At the PET-OMat-S (machine-learned potential) level, neutral Ge on the Si site (Ge_Si) (site 2 of 7) in GeSi₁₃ [C2] (56-atom simulation cell, Ge-rich chemical potentials) shows a formation enthalpy of 0.1 eV.
According to optPBE-vdW, a (110)-oriented AlIr₄ surface [I4/m] (8.5 Å thick film) has a N(E) within ~0.2 eV of EF of 0.788 states/eV per atom.
At the r2SCAN level, Al₄HgAg₇ [C2/m] (widely separated impurity pair) shows a N(E) within ~0.4 eV of EF of 0.242 states/eV per atom.
At the r2SCAN level, a Pb dopant on a Mg site (Pb_Mg) (next to 3 Mg, 3 Sn and 8 Y) in SnY₄Mg₃ [R3̄m] (1 out of 12) shows a cell parameter a of 5.333 Å, a cell parameter along the c axis of 26.20 Å, an avg. dopant–NN distance (14 neighbors) of 3.527 Å and a relative variation of the volume per atom of 0.062 %.
According to HSE06, an Ag dopant on a Zr site (Ag_Zr) in ZrGeO₄ [C2/c] (1 out of 4) has a calculated largest Eg near the Fermi energy of 4.037 eV, a calculated E_LUMO − E_HOMO of 0.959 eV, a total spin moment ms of the cell of 1 μ_B and a maximum local spin moment of 0.303 μ_B.
At the MACE-MPA-0 (machine-learned potential) level, CuAl2-type Fe₂B shows a volume per atom of 9 Å³ per atom. In experiments on it, the volume is 9.24 Å³/atom (diffraction).
At the r2SCAN level, a (100)-oriented CuCo₄ surface [I4/m] (8.2 Å thick film) shows a surface energy σ of 2.5 J/m².
At the PBE0 level, a neutral O interstitial (Oᵢ) in AgTiF₆ [P1̄] (supercell size: 32 atoms) (remark: doubtful) shows a calculated largest Eg near the Fermi energy of 3.077 eV.
At the PBEsol level, ZrPdSb₂ [P4/nmm] shows an E_f of -0.6 eV/atom.
At the rVV10 level, a Cl dopant on a Se site (Cl_Se) (site 4 of 4) in Se₂F [P1] (x_Cl = 4.17%) shows a total spin moment ms of the cell of 0.998 μ_B and a maximum local spin moment of 0.202 μ_B.
At the PET-OMat-S+D3(BJ) (machine-learned potential) level, a 2D slab of InGeTe₃ [P3̄1m] (1-layer) shows an energy of cleavage of 0.3 J/m².
According to MS-PBEl, a (101)-oriented Cu₂V surface [I4/mmm] (9.8 Å thick film) has a calculated E_gap of 0.0 eV.
According to PBEsol, Ga₂AlAg₃S₆ [P31m] has an E_f of -0.5 eV/atom.
According to optPBE-vdW, the (001) surface of NbIr [P21/m] (19.5 Å film) has a workfunction of 4.2 eV.
At the HSE06 level, an Al dopant on a B site (Al_B) in CrB-type NbB [Cmcm] (1 out of 14) shows a ΔE_sub of 2.8 eV.
At the r2SCAN+D3(BJ) level, a neutral Nb-site vacancy (v_Nb) in VNbGe₂Sb₂ [P4mm] (24-atom cell, chemical potentials of the pure elements) shows a formation enthalpy of 2.7 eV.